Simulation summary

In3GaO6 (R3) / GGA-PBE (remark: doubtful) / harmonic mean of the directional hole effective masses: 1.732 m0
Al7As4Sb3 (R3m), (0001)-plane biaxial strain: +0.5% / DFT-LDA / atomic volume: 25 A^3/atom
NaAu2 (Fd-3m) / vdW-DF-cx / enthalpy of formation: -0.3 eV per atom
alpha-cristobalite SiO2 (P41212), (100) biaxial strain, ε_∥ = +2%, ε_⊥ = 0 / Tersoff (force field) / E_strain: 3.229 meV atom⁻¹ / mean in-plane stress (negative in compression): 1.750 GPa
LaAgOS (P3m1) / GGA-PBEsol (remark: without LO-TO splitting) / highest optical phonon frequency at Γ: 278 1/cm
HfSn3O8 (P2/m), +1.2% biaxial strain in the (001) plane / PET-MAD-S 1.6 (machine-learned potential) / E_strain: 3.312 meV atom⁻¹ / mean in-plane stress (negative in compression): 3.521 GPa
Pt6GaAs (P4/mmm) / PET-OMAD-S (machine-learned potential) / atomic volume: 15 A^3/atom
CoCuIn2 (P-6m2), pressurized to 6 GPa / revPBE / net magnetization: 0.2 μ_B/atom
Co2HfSi2 (I4/mmm) / GGA-PBEsol / lattice constant a: 3.689 Å / cell parameter along the c axis: 9.522 Å / D_calc: 9.035 g/cm3 / average distance from each atom to its closest neighbor: 2.342 Å / shortest Si–neighbor distance in the first coordination shell: 2.214 Å / longest Si–X distance (X = first-shell neighbor): 2.312 Å
NiAgCu2 (P2) / SevenNet-0 (machine-learned potential) / bulk modulus: 130 GPa
Cd2Cr3O8 (P-1) / PBE+U / enthalpy of formation: -1.8 eV per atom
Ti11Cr2In3 (Pmm2) / GGA-PBE / lattice constant a: 4.699 Å / unit cell dimension b: 6.064 Å / cell parameter along the c axis: 9.796 Å
TaMo (Cmmm) / DFT-LDA / atomic volume: 16 A^3/atom
ZnFeTe2 (Pmmm) / GGA-PBEsol / N(E) within ~0.4 eV of E_F: 0.912 states/eV per atom / largest local spin magnetic moment μ_spin: 2.855 μB
Ta2VMoS8 (Pmm2) / DFT-LDA / N(E) within ~0.4 eV of E_F: 0.539 states/eV per atom
Hf3Te4 (R-3m) / PBE+D3(BJ) / lattice constant a: 3.742 Å / cell parameter along the c axis: 46.47 Å / D_calc: 9.243 g/cm3 / average distance from each atom to its closest neighbor: 2.839 Å / shortest Hf–neighbor distance in the first coordination shell: 2.833 Å / longest Hf–X distance (X = first-shell neighbor): 3.183 Å
Mg3CdO4 (Cm) / DFT-LDA / CBM effective mass: 0.29 m0
InGaAl2N4 (Pm) / GLLB-SC / calculated lowest direct bandgap: 3.094 eV
CuPt-ordered GaAlAs2, (0001)-plane biaxial strain: -1% / PW91 / calculated lowest direct bandgap: 0.753 eV
Mo2Nb3C2N3 (Amm2) / GGA-PBE / D_calc: 8.283 g/cm3 / average distance from each atom to its closest neighbor: 2.210 Å / lattice constant a: 2.852 Å / unit cell dimension b: 2.946 Å / cell parameter along the c axis: 25.61 Å / Mo-site bond length averaged over the 6 nearest neighbours: 2.200 Å
Si3Ge3N8 (Pm), shear strain of +3% between the [100] and [010] directions / GGA-PBE / average distance from each atom to its closest neighbor: 1.771 Å / shortest Ge–neighbor distance in the first coordination shell: 1.823 Å / longest Ge–X distance (X = first-shell neighbor): 1.870 Å
hexagonal close-packed Re / DFT-LDA / atomic volume: 14 A^3/atom [lab value: volume 14.71 Å³/atom (diffraction)]
In3GaN4 (Pm) / GFN1-xTB (tight binding) / atomic volume: 16 A^3/atom
Mo2N (I41/amd), +1% uniaxial strain along [001] / CHGNet 0.3.0 (machine-learned potential) / E_strain: 0.313 meV atom⁻¹ / uniaxial stress σ (positive in tension): 0.638 GPa